DFT results

r2SCAN meta-GGA predicts that NaMoSi2O6 in I4_1/acd, no. 142 has a formation energy of -2.55 eV/atom. As measured, CsBr (Pm-3m) has a formation enthalpy of -405.8 kJ/mol, or -2.103 eV/atom (298 K). DFT (PBEsol) predicts that CsCl-type cesium bromide has a formation energy of -1.78 eV/atom. r2SCAN meta-GGA predicts that RhSeI in F-43m, no. 216 has a formation energy of -0.47 eV/atom. r2SCAN meta-GGA gives SrRuH8 in I4mm, no. 107 (no spin) a formation energy of -0.29 eV/atom. r2SCAN meta-GGA predicts that Cu3Co4MnO12 in Im-3, no. 204 has a magnetic moment of 0.20 μB/atom. r²SCAN+U predicts that TiVF7 in Imma has a formation energy of -3.37 eV/atom. HSE06 hybrid DFT predicts that CsKAu2Cl6 in I-4m2, no. 119 has a computed band gap of 0.79 eV. r2SCAN meta-GGA predicts that GdPdCu4 in F-43m has a formation energy of -0.32 eV/atom. r2SCAN meta-GGA predicts that Na2Fe2TeSe3 in C2 has a volume of 28.0 Å³/atom. HSE06 hybrid DFT gives RbCuBr4 in C2/c, no. 15 a computed band gap of 1.33 eV. PBE against the same mixture gives CsLa2I5 in I4/mcm, no. 140 (compare: mixture) an energy in PBE above the mixture of its competing phases of 42 meV per atom. In experiments on Ag2Se (P212121), the volume is 19.86 Å³/atom (290 K, diffraction). r2SCAN meta-GGA predicts that Ag2Se (silver selenide) in I4_1/acd, no. 142 (no spin) has a volume of 21.0 Å³/atom. HSE06 hybrid DFT predicts that KScO2 in Pna21 has a computed least direct gap of 5.15 eV. r2SCAN meta-GGA gives RbFeCuAs2 in I-4m2, no. 119 a formation energy of -0.34 eV/atom. r²SCAN+rVV10 gives Li2Ti2WOF14 in Cc, no. 9 a volume of 12.0 Å³/atom. r2SCAN meta-GGA gives Ba2Be2HfO6 in C2/m, no. 12 a volume of 13.4 Å³/atom. r²SCAN+rVV10 gives KPd2P2 in P4/mmm (no spin) a computed band gap of 0.00 eV. Experimentally, Tl3TaS4 (I-43m) has a band gap of 2.7 eV (optical absorption edge). HSE06 hybrid DFT predicts that Tl3TaS4 in R3c, no. 161 has a computed least direct gap of 3.61 eV. Experimentally, Pd3B (Pnma) has a density of 10.925 g/cm³ (X-ray). DFT (PBE) gives Pd3B in Pnma, no. 62 a density of 10.56 g/cm³, an energy above competing phases of -13 meV/atom, a cohesive energy of 4.61 eV/atom and a states at Fermi level of 0.38 per eV per atom. r²SCAN+rVV10 gives BeB2O4 in P2/c, no. 13 a formation energy of -2.67 eV/atom. r2SCAN meta-GGA gives Li2CrS2Cl in R-3m, no. 166 a density of 2.86 g/cm³, an energy above competing phases of 4 meV/atom and a cohesive energy of 3.86 eV/atom. r²SCAN+U predicts that Cs2FeAuF6 in P4/mmm, no. 123 has a largest atomic moment of 4.04 μB, a magnetisation of 0.00 T and a lead of parallel spins over the best other order of -45 meV per magnetic atom. r2SCAN meta-GGA gives SrNi2Si4 in I4/mmm a volume of 18.6 Å³/atom. Experimentally, CoO(OH) (P63/mmc) has a volume of 7.77 Å³/atom (diffraction). r2SCAN meta-GGA gives CoO(OH) (cobalt oxyhydroxide) in P2_12_12_1, no. 19 a volume of 6.8 Å³/atom.